First-principles data

| formula | symmetry | system | functional | remark | result | measured |
|---|---|---|---|---|---|---|
| monoclinic C7H12Cl6N6O6 | C2 | - | r2SCAN0 | - | calculated band gap 6.48 eV | - |
| tetragonal Li2MgS4Si | I-4 | - | DFT-r2SCAN | - | volume 20.2 Å³/atom | - |
| RuO2 | P42/mnm | - | DFT-r2SCAN | - | lattice constant a 4.483 Å; lattice constant c 3.112 Å; density 7.064 g/cm³; mean distance to the nearest neighbour 1.936 Å | a = 4.51, c = 3.11 Å (tetragonal), density = 6970 kg/m³ (tetragonal, 298 K) |
| tetragonal InPd2Zn | P4/mmm | - | RPA@r2SCAN | doubtful: it includes the strain energy of another functional's geometry | energy relative to the Fm-3m structure 7.63 meV/atom | - |
| D0a NbPt3 | - | - | PET-OMAD-S (machine-learned potential) | - | volume 15.4 Å³/atom | NbPt3 (P21/m): volume = 15.35 Å³/atom (diffraction) |
| trigonal Ge3Pb3S2Se4 | P-3m1 | - | DFT-HSE06 | - | calculated band gap 0.46 eV | - |
| trigonal As2Pb2Sr | P-3m1 | - | DFT-PBEsol | doubtful: the gap is so narrow that the bands may be crossed or inverted | calculated smallest direct gap 0.467 eV | - |
| orthorhombic Co2Mn3PtRu2 | Fmm2 | - | PBEsol+DMFT | not the ground state | largest lasting moment of a d shell in the paramagnet 2.109 μB; largest instantaneous moment of a d shell 2.836 μB | - |
| triclinic C10H16N2S2 | P-1 | at 1 gigapascals | BEEF-vdW | - | hole mass (harmonic mean over directions) 1.420 m_e | - |
| monoclinic Ca5Li2 | C2/c | - | MACE-MPA-0 (machine-learned potential) | doubtful | lowest optical phonon at the zone centre (negative if imaginary) 53.53 cm⁻¹ | - |
| In5N2As2Sb | R3m | -1% uniaxial strain along [0001] | DFT-r2SCAN | - | volume 24.0 Å³/atom | - |
| hexagonal ordered Nb2In0.5Ga0.5C | P-6m2 | biaxially strained by -1.6% in the (0001) plane | DFT-r2SCAN | - | volume 14.9 Å³/atom | - |